DFT results

[MACE-MPA-0 (machine-learned potential)] GaCu2ScO4 (space group P-3m1, trigonal): arithmetic mean of the Voigt and Reuss shear moduli = 45.51 GPa, polycrystalline Young's modulus (Hill) = 122.3 GPa, second-order elastic constant C11 = 184.9 GPa, second-order elastic constant C12 = 76.52 GPa, second-order elastic constant C13 = 89.39 GPa, second-order elastic constant C33 = 347.1 GPa
[MACE-MPA-0 (machine-learned potential)] BiInZr2Te2 (space group P-4m2, tetragonal): arithmetic mean of the Voigt and Reuss shear moduli = 38.11 GPa, polycrystalline Young's modulus (Hill) = 99.27 GPa, second-order elastic constant C11 = 111.4 GPa, second-order elastic constant C12 = 83.74 GPa, second-order elastic constant C13 = 50.82 GPa, second-order elastic constant C33 = 161.4 GPa
[MACE-MPA-0 (machine-learned potential)] FeRuNb2 (space group P4/mmm, tetragonal): arithmetic mean of the Voigt and Reuss shear moduli = 42.51 GPa, polycrystalline Young's modulus (Hill) = 119.2 GPa, second-order elastic constant C11 = 237.5 GPa, second-order elastic constant C12 = 181.1 GPa, second-order elastic constant C13 = 183.3 GPa, second-order elastic constant C33 = 241.8 GPa
[GFN1-xTB (tight binding)] Ag (space group Fm-3m, cubic): arithmetic mean of the Voigt and Reuss shear moduli = 23.69 GPa, polycrystalline Young's modulus (Hill) = 66.43 GPa, second-order elastic constant C11 = 133.2 GPa, second-order elastic constant C12 = 103.4 GPa, second-order elastic constant C44 = 32.29 GPa, Poisson's ratio νH in the Hill approximation = 0.402 [experimental value: shear modulus = 29 GPa (fcc), Young's modulus = 83 GPa (bulk reference value), C11 = 123 GPa, C12 = 92 GPa (cubic, 298 K), C44 = 46.1 GPa (fcc, 298 K), Poisson's ratio = 0.367 (isotropic)]
[PET-OMat-S (machine-learned potential)] Al5RuNi (space group R3m, rhombohedral): arithmetic mean of the Voigt and Reuss shear moduli = 38.11 GPa, polycrystalline Young's modulus (Hill) = 102.7 GPa, second-order elastic constant C11 = 162.3 GPa, second-order elastic constant C12 = 72.93 GPa, second-order elastic constant C13 = 87.13 GPa, second-order elastic constant C33 = 194.5 GPa
[CHGNet 0.3.0 (machine-learned potential)] rock-salt ZrN (space group Fm-3m): arithmetic mean of the Voigt and Reuss shear moduli = 48.02 GPa, polycrystalline Young's modulus (Hill) = 134.3 GPa, second-order elastic constant C11 = 289.8 GPa, second-order elastic constant C12 = 185.0 GPa, second-order elastic constant C44 = 45.29 GPa, Poisson's ratio νH in the Hill approximation = 0.398 [experimental value: shear modulus = 153 GPa (rock salt, average shear modulus), Young's modulus = 510 GPa (fcc), C11 = 471 GPa (rock salt), C12 = 88 GPa (rock salt), C44 = 138 GPa (rock salt), Poisson's ratio = 0.22 (sound velocity)]
[SevenNet-l3i5 (machine-learned potential)] HfCrN2 (space group P4/mmm, tetragonal): arithmetic mean of the Voigt and Reuss shear moduli = 73.99 GPa, polycrystalline Young's modulus (Hill) = 201.3 GPa, second-order elastic constant C11 = 330.9 GPa, second-order elastic constant C12 = 193.4 GPa, second-order elastic constant C13 = 170.1 GPa, second-order elastic constant C33 = 446.5 GPa
[PET-OMAD-S (machine-learned potential)] InGa3Sb4 (space group R3m): arithmetic mean of the Voigt and Reuss shear moduli = 23.50 GPa, polycrystalline Young's modulus (Hill) = 60.19 GPa, second-order elastic constant C11 = 81.74 GPa, second-order elastic constant C12 = 29.97 GPa, second-order elastic constant C13 = 24.44 GPa, second-order elastic constant C33 = 90.12 GPa
[PBE] SnZr2GeO8 (space group I-42m, tetragonal): arithmetic mean of the Voigt and Reuss shear moduli = 60.65 GPa, polycrystalline Young's modulus (Hill) = 164.1 GPa, second-order elastic constant C11 = 353.1 GPa, second-order elastic constant C12 = 150.8 GPa, second-order elastic constant C13 = 107.0 GPa
[MACE-MPA-0 (machine-learned potential)] V2BiLiO7 (space group C2, monoclinic): arithmetic mean of the Voigt and Reuss shear moduli = 18.49 GPa, polycrystalline Young's modulus (Hill) = 47.54 GPa, Poisson's ratio νH in the Hill approximation = 0.286, longitudinal acoustic velocity (polycrystalline average) = 3.747 km s⁻¹, polycrystalline shear wave velocity = 2.052 km s⁻¹, Debye temperature from elastic constants = 277.6 K
[PET-MAD-S 1.6 (machine-learned potential)] PdPtF8 (space group C2, monoclinic): arithmetic mean of the Voigt and Reuss shear moduli = 18.45 GPa, polycrystalline Young's modulus (Hill) = 47.22 GPa, Poisson's ratio νH in the Hill approximation = 0.280, longitudinal acoustic velocity (polycrystalline average) = 3.192 km s⁻¹, polycrystalline shear wave velocity = 1.766 km s⁻¹, Debye temperature from elastic constants = 250.9 K
[SevenNet-0 (machine-learned potential)] Hg2SeTe (space group P3m1), on the lattice of Cd2SeTe: arithmetic mean of the Voigt and Reuss shear moduli = 4.59 GPa, polycrystalline Young's modulus (Hill) = 13.26 GPa, second-order elastic constant C11 = 46.88 GPa, second-order elastic constant C12 = 39.82 GPa, second-order elastic constant C13 = 35.27 GPa, second-order elastic constant C33 = 52.80 GPa
[r2SCAN] InGaP2 (space group R3m), on the lattice of InGaAs2: arithmetic mean of the Voigt and Reuss shear moduli = 38.00 GPa, polycrystalline Young's modulus (Hill) = 88.39 GPa, second-order elastic constant C11 = 96.11 GPa, second-order elastic constant C12 = 18.69 GPa, second-order elastic constant C13 = 13.01 GPa
[PBEsol] 3C-SiC: arithmetic mean of the Voigt and Reuss shear moduli = 187.1 GPa, polycrystalline Young's modulus (Hill) = 437.8 GPa, second-order elastic constant C11 = 389.1 GPa, second-order elastic constant C12 = 137.0 GPa, second-order elastic constant C44 = 243.8 GPa [experimental value: shear modulus = 168 GPa (β, ZnS type), Young's modulus = 400 GPa (β, ceramic), C11 = 390 GPa (cubic), C12 = 142 GPa (cubic), C44 = 256 GPa (β, single crystal, 298 K)]
[PET-OMat-S (machine-learned potential)] Hf2CSi (space group R-3m): arithmetic mean of the Voigt and Reuss shear moduli = 67.67 GPa, polycrystalline Young's modulus (Hill) = 177.9 GPa, second-order elastic constant C11 = 268.6 GPa, second-order elastic constant C12 = 107.4 GPa, second-order elastic constant C13 = 107.2 GPa, second-order elastic constant C33 = 258.8 GPa
[PET-MAD-S 1.6 (machine-learned potential)] SnSi4C5 (space group Cm, monoclinic): arithmetic mean of the Voigt and Reuss shear moduli = 156.7 GPa, polycrystalline Young's modulus (Hill) = 370.6 GPa, Poisson's ratio νH in the Hill approximation = 0.183, empirical Vickers hardness estimate = 23.66 GPa, longitudinal acoustic velocity (polycrystalline average) = 9.745 km s⁻¹, polycrystalline shear wave velocity = 6.072 km s⁻¹